Simulation summary

[PBEsol] Mo2Ti (Fmmm, orthorhombic): compression modulus = 213 GPa
[vdW-DF3-opt1] Ca2ZnGa (Fm-3m): lowest optical phonon frequency at Γ (imaginary shown as negative) = 82.96 cm-1
[r2SCAN+SOC] Cd3MgTe4 (Amm2, orthorhombic): cell volume per atom = 35 Å³ per atom
[DD-r2SCANH] CuAu-ordered InGaP2 (P-4m2), +0.5% uniaxial strain along [001]: calculated Eg = 1.8 eV [measured: unstrained Ga0.5In0.5P (alloy, F-43m): band gap 1.9 eV (298 K, direct, random alloy (disordered Ga/In))]
[PBEsol] TiSiC2 (P-4m2, tetragonal) (remark: without LO-TO splitting): highest-frequency Γ mode without LO–TO splitting = 762 cm-1
[SevenNet-l3i5 (machine-learned potential)] Cu2CoSiS4 (I-42m) (remark: not the ground state): lowest optical phonon frequency at Γ (imaginary shown as negative) = 79.74 cm-1
[PET-MAD-S 1.6 (machine-learned potential)] B4Sb3As (P-43m, cubic): cell volume per atom = 17 Å³ per atom
[B3PW91] GaCu2BTe4 (I-4, tetragonal), +1% [100] uniaxial strain, lateral dimensions fixed: calculated direct band gap = 2.045 eV
[PBEsol] Al3As2Sb (Imm2, orthorhombic) (remark: doubtful): average electronic part of the relative permittivity = 10.59, isotropic average of the lattice thermal conductivity tensor at room temperature = 34.70 W/mK, mean phonon thermal conductivity κph at room temperature, excluding phonon-isotope scattering = 35.17 W/mK, isotropically averaged refractive index n(λ → ∞) = 3.254
[vdW-DF2] KLi2SeCl (I4mm): cell volume per atom = 24 Å³ per atom
[DSH] Hg2Cd3S5 (R3m, rhombohedral): calculated direct band gap = 1.407 eV
[PBEsol] HgGaAlTe4 (I-4) (remark: doubtful): low-frequency dielectric constant = 14
[PBEsol] SnMg2SiN4 (I-42m, tetragonal), at 2 gigapascals: lowest optical phonon frequency at Γ (imaginary shown as negative) = 200.3 cm-1, average electronic part of the relative permittivity = 5.390, isotropically averaged refractive index n(λ → ∞) = 2.322, optical birefringence (extraordinary minus ordinary) = -0.188
[r2SCAN] In3Se2SF3 (R32, rhombohedral) (remark: without LO-TO splitting): highest-frequency Γ mode without LO–TO splitting = 377 cm-1
[PBEsol] La3BiSe3 (C2/m): calculated direct band gap = 0.958 eV
[PBEsol] GaHg3Sr (I4mm, tetragonal), +1.5% [100] uniaxial strain (remark: without LO-TO splitting): highest-frequency Γ mode without LO–TO splitting = 179 cm-1
[PBEsol] InAgZr2 (Cmmm, orthorhombic): cell volume per atom = 20 Å³ per atom
[PBEsol] Ti10CdIn (C2/m): compression modulus = 115 GPa
[HISS] CuBS2 (I-42d, tetragonal), (100) biaxial strain, ε = +0.75%: calculated direct band gap = 3.292 eV [measured: CuBS2 (I-42d): optical gap 3.61 eV (at an unstated temperature, by diffuse reflectance, on a powder)]
[EAM (force field)] Mo4WTa (Cmmm, orthorhombic), (010) biaxial strain, ε = -3%: E_strain = 41.11 meV atom⁻¹, mean in-plane stress (negative in compression) = -13.52 GPa
[PBEsol+DMFT] CoSn2 (cobalt distannide) (I4/mcm, tetragonal): max. long-lived d moment (PM state) = 0.173 μ_B, largest equal-time local magnetic moment of any d shell = 1.393 μ_B, effective mass enhancement = 1.362
[optB86b-vdW] AlCuNiTi (F-43m, cubic), (001) biaxial strain, ε = +0.5%: N(E) within ~0.2 eV of EF = 0.521 states/eV per atom, Fermi velocity averaged over the Fermi surface = 3.108 10⁵ m/s, E_strain = 0.297 meV atom⁻¹, mean in-plane stress (negative in compression) = 0.762 GPa
[LDA] AgCo2MnN (P4/mmm, tetragonal): calculated Eg = 0.0 eV
[SevenNet-l3i5 (machine-learned potential)] SnSr2O2SeS (Cm, monoclinic): formation enthalpy = -1.9 eV per atom
[DD-RSH-CAM] post-perovskite calcium tin oxide: calculated Eg = 5.5 eV [measured: CaSnO3 (Pnma): optical gap 4.44 eV (at an unstated temperature)]
[HISS] Co3RuY2 (R-3m, rhombohedral): calculated Eg = 0.0 eV
[rev-vdW-DF2] ZrTaAg (P4/nmm): N(E) within ~0.2 eV of EF = 0.885 states/eV per atom
[r2SCAN+D3(BJ)-ATM] ZrHfSr2O6 (Cm, monoclinic): low-frequency dielectric constant = 13
[r2SCAN] WYMgSrO6 (Cm, monoclinic), using the CaMgYWO6 cell parameters (remark: without LO-TO splitting): highest-frequency Γ mode without LO–TO splitting = 806 cm-1
[MACE-MPA-0 (machine-learned potential)] VSi (P213, cubic): lowest optical phonon frequency at Γ (imaginary shown as negative) = 137.8 cm-1
[optB86b-vdW] In3Cu4Au (Pmm2, orthorhombic): N(E) within ~0.4 eV of EF = 0.400 states/eV per atom
[rMS-RPBEl] PdMo (Pmma, orthorhombic): N(E) within ~0.2 eV of EF = 0.774 states/eV per atom, Fermi velocity averaged over the Fermi surface = 3.867 10⁵ m/s